Simulation summary

With PET-MAD-S 1.6+D3(BJ) (machine-learned potential), we obtain for ordered Sc0.5In0.5N (R-3m) a G_VRH of 119.5 GPa, a Hill Young's modulus EH of 299.0 GPa, a stiffness matrix element C11 of 396.4 GPa, a stiffness matrix element C12 of 113.2 GPa, a stiffness matrix element C13 of 100.6 GPa and a stiffness matrix element C33 of 384.4 GPa. Calculations on CuVSSe (Pmm2) ((001) biaxial strain, ε = +0.5%) with AM05 yield a N(E) within ~0.2 eV of EF of 0.440 states/eV per atom, a mean Fermi velocity ⟨vF⟩ of 2.494 10⁵ m/s, a degree of spin polarisation around EF of 99.88 % and a maximum local spin moment of 1.889 μ_B. With HSE06@PBE, we obtain for rubidium germanium iodide (RbGeI3) (Pm-3m) (constrained to the CsGeI3 lattice) a calculated min. direct gap of 0.914 eV. With DFT (PBEsol), we obtain for BeMg3O4 (P3m1) a formation energy of -2.62 eV/atom. With DFT (LDA), we obtain for PbHfO2S (P4/mmm) (at 12 GPa) a cell length a of 3.972 Å, a unit-cell parameter c of 4.862 Å, a crystal density of 9.735 g/cm³, a mean nearest-neighbor separation of 2.240 Å, a shortest bond length from Pb to its first coordination sphere of 2.809 Å and a first-shell Pb bond distance (max.) of 3.139 Å. Calculations on Zr3Tl (Pm-3n) with DFT (LDA) yield an atomic volume of 21.3 Å^3/atom. Calculations on Pd2AuAg (Pmm2) with DFT (PBEsol) yield a calculated VBM–CBM gap of 0.00 eV. Calculations on mercury sulfide (HgS) (P3221) with hybrid DFT (HSE06) yield a calculated min. direct gap of 2.830 eV. Measurements on it find a band gap of 2.0 eV (α (cinnabar, hexagonal)). With PET-OMat-S (machine-learned potential), we obtain for HgZnS2 (P3m1) a G_VRH of 23.60 GPa, a Hill Young's modulus EH of 62.31 GPa, a stiffness matrix element C11 of 84.36 GPa, a stiffness matrix element C12 of 42.31 GPa, a stiffness matrix element C13 of 39.29 GPa and a stiffness matrix element C33 of 112.9 GPa. With DFT (PBE), we obtain for AgCu5Sb2 (Amm2) an atomic volume of 16.3 Å^3/atom. Calculations on CdZnTe2 (P-4m2) with PBEsol+U yield a minimum optical phonon frequency ω_min at the Γ point (imaginary modes negative) of 44.94 1/cm. Calculations on magnesium arsenide (Mg3As2) (Pn-3m) ((001) biaxial strain, ε = +0.8%) with DFT (r2SCAN) yield an atomic volume of 23.7 Å^3/atom. Measurements on unstrained Mg3As2 (Pn-3m) find a volume of 22.70 Å³/atom (diffraction). With PET-OMat-S (machine-learned potential), we obtain for TiCrO3 (R3c) an atomic volume of 11.0 Å^3/atom. With DFT (PBEsol), we obtain for Ge3As4 (P31c) (remark: without LO-TO splitting) a highest-frequency Γ mode without LO–TO splitting of 263 1/cm. Calculations on Bi2CdS4 (I-42d) with HSE03 yield a calculated VBM–CBM gap of 1.38 eV. With DFT (PBE), we obtain for HfTiV2O8 (C222) (remark: doubtful: it includes the strain energy of another functional's geometry) a formation energy of -2.81 eV/atom.